DFT results

| formula | space group | case | theory | remark | result | expt. |
|---|---|---|---|---|---|---|
| CoNiTe2O2 | P4mm | (001) plane strained biaxially by +1.2% | GGA-PBEsol | - | electronic DOS in a window of about ±0.2 eV centered on the Fermi energy 0.679 states/eV per atom; DOS spin polarization near E_F 2.72 %; maximum local spin moment 0.507 μ_B; direction-averaged in-plane stress σ_ip (positive for tension) 2.232 GPa | - |
| MgLu2RhO6 | R-3 | - | r2SCAN+rVV10 | - | electronic DOS in a window of about ±0.2 eV centered on the Fermi energy 0.439 states/eV per atom; DOS spin polarization near E_F -89.07 %; maximum local spin moment 0.533 μ_B | - |
| Ti3MoAl2 | P4/mmm | in the Ti3MoGa2 lattice | BLYP+SOC | - | electronic DOS in a window of about ±0.2 eV centered on the Fermi energy 0.665 states/eV per atom | - |
| HfMoCo4 | F-43m | - | r2SCAN meta-GGA | - | electronic DOS in a window of about ±0.2 eV centered on the Fermi energy 1.582 states/eV per atom; direction-averaged ω_p 3.045 eV; directionally averaged resistivity–mean free path product 9.733 10⁻¹⁶ Ω m² | - |
| MgNiIn | I4mm | in the MgPtIn lattice | DFT-LDA | - | electronic DOS in a window of about ±0.2 eV centered on the Fermi energy 0.442 states/eV per atom; Fermi velocity averaged over the Fermi surface 6.412 10⁵ m/s | - |
| ZrIr2Zn | P4/mmm | - | HSE06 hybrid DFT | - | electronic DOS in a window of about ±0.2 eV centered on the Fermi energy 0.155 states/eV per atom; Fermi velocity averaged over the Fermi surface 5.698 10⁵ m/s; G_H 85.69 GPa; Hill Young's modulus E_H 227.7 GPa; C11 297.1 GPa; C12 159.1 GPa | - |
| Ta3Pd2 | I4/mmm | (001) plane strained biaxially by -1% | GGA-PBEsol | - | electronic DOS in a window of about ±0.2 eV centered on the Fermi energy 0.667 states/eV per atom; direction-averaged in-plane stress σ_ip (positive for tension) -2.962 GPa | - |
| Co2AlGe2 | P-3m1 | (0001) plane strained biaxially by -2% | HSEsol+SOC | - | electronic DOS in a window of about ±0.2 eV centered on the Fermi energy 0.225 states/eV per atom; energy relative to the unstrained structure 9.527 meV/atom; direction-averaged in-plane stress σ_ip (positive for tension) -6.183 GPa | - |
| NiSb2 | Pnnm | - | HSE03 | - | electronic DOS in a window of about ±0.2 eV centered on the Fermi energy 0.368 states/eV per atom | - |
| MgPt6Pd | Fm-3m | - | r2SCAN meta-GGA | doubtful | electronic DOS in a window of about ±0.2 eV centered on the Fermi energy 0.959 states/eV per atom | - |
| HfTaAl4 | F-43m | in the HfZrAl4 lattice | MS-B86bl | - | electronic DOS in a window of about ±0.2 eV centered on the Fermi energy 0.497 states/eV per atom | - |
| ZrWGe | P-62m | in the TiWGe lattice | GGA-PBEsol | - | electronic DOS in a window of about ±0.2 eV centered on the Fermi energy 0.843 states/eV per atom | - |
| hexagonal FeGe | P6/mmm | ε_[1-100] = -1.2%, uniaxial | rev-vdW-DF2 | - | electronic DOS in a window of about ±0.2 eV centered on the Fermi energy 0.829 states/eV per atom; DOS spin polarization near E_F -47.77 %; maximum local spin moment 1.505 μ_B | unstrained FeGe (B35-type hexagonal kagome (CoSn type), P6/mmm): ordered moment = 1.5 μB (single crystal, for Fe, neutron scattering) |
| RePt8 | I4/mmm | - | DFT-LDA | - | electronic DOS in a window of about ±0.2 eV centered on the Fermi energy 1.253 states/eV per atom | - |
| Mg2YAs2 | P-3m1 | - | WC | - | electronic DOS in a window of about ±0.2 eV centered on the Fermi energy 0.337 states/eV per atom | - |
| ZrCuGe | P63/mmc | - | DFT-LDA | - | electronic DOS in a window of about ±0.2 eV centered on the Fermi energy 0.376 states/eV per atom | - |
| V6PdSb | Pm-3 | - | HSE06 hybrid DFT | - | electronic DOS in a window of about ±0.2 eV centered on the Fermi energy 0.457 states/eV per atom; DOS spin polarization near E_F -21.71 %; maximum local spin moment 0.632 μ_B | - |
| ZrZnSn2 | P4/mmm | - | DFT-LDA | - | electronic DOS in a window of about ±0.2 eV centered on the Fermi energy 0.564 states/eV per atom; Fermi velocity averaged over the Fermi surface 6.606 10⁵ m/s | - |
| Ga3AlN2Sb2 | Cmm2 | - | MGGAC | - | electronic DOS in a window of about ±0.2 eV centered on the Fermi energy 0.204 states/eV per atom | - |
| Ta2NiIrPt2Zn2 | C222 | +0.8% biaxial strain in the (001) plane | r2SCAN+rVV10 | - | electronic DOS in a window of about ±0.2 eV centered on the Fermi energy 0.581 states/eV per atom; energy relative to the unstrained structure 2.452 meV/atom; direction-averaged in-plane stress σ_ip (positive for tension) 3.380 GPa | - |
| Ca2PdNiZn | Imm2 | (001) plane strained biaxially by +3% | r2SCAN+rVV10 | - | electronic DOS in a window of about ±0.2 eV centered on the Fermi energy 0.471 states/eV per atom; energy relative to the unstrained structure 10.75 meV/atom; direction-averaged in-plane stress σ_ip (positive for tension) 2.870 GPa | - |
| CoSi2 | P4/mmm | - | WC | - | electronic DOS in a window of about ±0.2 eV centered on the Fermi energy 0.569 states/eV per atom; Fermi velocity averaged over the Fermi surface 3.022 10⁵ m/s; DOS spin polarization near E_F -29.61 %; maximum local spin moment 0.169 μ_B | - |
| MnPt5 | Cmmm | +2% biaxial strain in the (010) plane | GGA-PBEsol | - | electronic DOS in a window of about ±0.2 eV centered on the Fermi energy 1.073 states/eV per atom; DOS spin polarization near E_F 22.60 %; maximum local spin moment 3.741 μ_B; energy relative to the unstrained structure 10.70 meV/atom; direction-averaged in-plane stress σ_ip (positive for tension) 5.495 GPa | - |
| TiMoSi3C5 | P3m1 | (0001) plane strained biaxially by -1% | r2SCAN meta-GGA | - | electronic DOS in a window of about ±0.2 eV centered on the Fermi energy 0.302 states/eV per atom; energy relative to the unstrained structure 3.418 meV/atom; direction-averaged in-plane stress σ_ip (positive for tension) -4.804 GPa | - |